We ran r²SCAN+rVV10 on PNO5 [Pmna] and found that its formation energy is -1.11 eV/atom.
We ran r²SCAN+rVV10 on Nb3SbS6 [P63/mcm] and found that its volume is 19.9 Å³/atom.
When a (0001)-oriented surface of Li2In3Bi3 [R3m] is calculated with r²SCAN, the surface energy is 0.30 J/m2.
When Ta7BiP [Amm2] is calculated with r²SCAN+rVV10, the net magnetic moment is 0.00 μB/atom.
We ran r²SCAN+U on CaFeRuO4 [P21/c] and found that its density is 5.73 g/cm³ and its energy above competing phases is 56 meV/atom.
When Li3Ni2As2Cl [I4/mmm] is calculated with r²SCAN, the volume is 15.7 Å³/atom.
When CoSnO3 (cobalt metastannate) [R3c] is calculated with r²SCAN+U, the bulk modulus is 192 GPa.
When spinel MnCr2S4 [Fd-3m] is calculated with r²SCAN, the largest atomic moment is 4.14 μB, the magnetisation is 0.54 T and the lead of parallel spins over the best other order is -5 meV per magnetic atom. As measured, it has an ordered moment of 4.7 μB (powder, for Mn, 4.2 K, neutron diffraction) and a saturation moment per atom of 0.186 μB (spinel, low temperature, canted Mn sublattice).
When Co2TiSi [Fm-3m] is calculated with r²SCAN, the largest atomic moment is 1.17 μB, the magnetisation is 0.50 T, the size of the spin polarisation at Fermi level is 100 % and the lead of parallel spins over the best other order is 144 meV per magnetic atom. When Co2TiSi (Fm-3m) is measured, the saturation moment per atom is 0.4725 μB (polycrystal, 2 K, SQUID-VSM saturation magnetization).
We ran r²SCAN+rVV10 on FePdSnGeS4 [P21] and found that its formation energy is -0.48 eV/atom.
We ran r²SCAN on a (01-12)-oriented surface of alpha-titanium(III) oxide and found that its surface energy is 1.26 J/m2.
When ZrFeP [P-62m] is calculated with r²SCAN, the bulk modulus is 170 GPa.
When C14 Laves phase Mg2Cu3Si is calculated with r²SCAN, the density is 5.29 g/cm³, the energy above competing phases is -74 meV/atom, the cohesive energy is 3.54 eV/atom and the states at Fermi level is 0.21 per eV per atom.
When Sc2WN4 [P-3m1] is calculated with r²SCAN, the volume is 13.2 Å³/atom.
When a (213)-oriented surface of Mn3Ir [I4/mmm] is calculated with r²SCAN, the surface energy is 1.97 J/m2.
When CaZrO3 (calcium zirconate) [Cmcm] is calculated with r²SCAN, the net magnetic moment is 0.00 μB/atom.
We ran the learned potential PET-MAD, at its own relaxed structure and not DFT's on La2SbO5 [P-1] and found that its volume in a learned potential, at its own relaxed structure is 15.94 Å³ per atom, its formation energy in a learned potential, at its own relaxed structures is -2.947 eV per atom and its energy above rivals in a learned potential, at its own relaxed structures is 49 meV per atom.
We ran r²SCAN on Fe8Ge2Si9 [P4/mmm] (NM calculation) and found that its volume is 11.6 Å³/atom.
We ran r²SCAN on Ca2NiCoN2 [P42/mcm] and found that its largest atomic moment is 1.19 μB, its magnetisation is 0.00 T, its size of the spin polarisation at Fermi level is 0.00 % and its lead of parallel spins over the best other order is -10 meV per magnetic atom.
We ran r²SCAN+U on Ni2WO6 [P42/mnm] and found that its calculated band gap is 0.72 eV.
When Cu4O [P63/mmc] is calculated with r²SCAN (remark: the magnetic order is undecided), the largest atomic moment is 0.26 μB, the magnetisation is 0.00 T, the size of the spin polarisation at Fermi level is 0.00 % and the lead of parallel spins over the best other order is -1 meV per magnetic atom.
When a (101)-oriented surface of PtAuZnGa3 [P4/nmm] is calculated with r²SCAN, the work function is 4.44 eV.
We ran r²SCAN+rVV10 on V2MoO8 [P-1] (NM calculation) and found that its shear modulus is 27.4 GPa and its Young's modulus is 67.3 GPa.
When CaSc5Mn3 [P-1] is calculated with r²SCAN, the calculated band gap is 0.00 eV.
We ran HSE06 on Tl2SrAs2O7 [R-3m] and found that its calculated least direct gap is 5.01 eV.
We ran r²SCAN+rVV10 on Zn2WO5 [P-1] and found that its net magnetic moment is 0.00 μB/atom.
When Ag2S2O5 [P1] is calculated with r²SCAN+rVV10, the density is 4.83 g/cm³, the energy above competing phases is 22 meV/atom and the cohesive energy is 3.94 eV/atom.
We ran r²SCAN on Sc3Ti5N8 [R-3m] and found that its shear modulus is 195 GPa and its Young's modulus is 469 GPa.
When GeSe (germanium selenide) [Cmcm] is calculated with r²SCAN+rVV10, the volume is 26.2 Å³/atom. Experiment gives GeSe (Pnma) a volume of 22.91 Å³/atom (diffraction).
We ran r²SCAN+rVV10 on ErZrSbO5 [C2/m] and found that its volume is 13.3 Å³/atom.
When FeSc2RuTe6 [Pm] is calculated with r²SCAN+rVV10, the density is 6.32 g/cm³, the energy above competing phases is 143 meV/atom, the cohesive energy is 4.23 eV/atom and the states at Fermi level is 0.32 per eV per atom.
We ran r²SCAN on LaFeN2 [I-42d] and found that its bulk modulus is 117 GPa.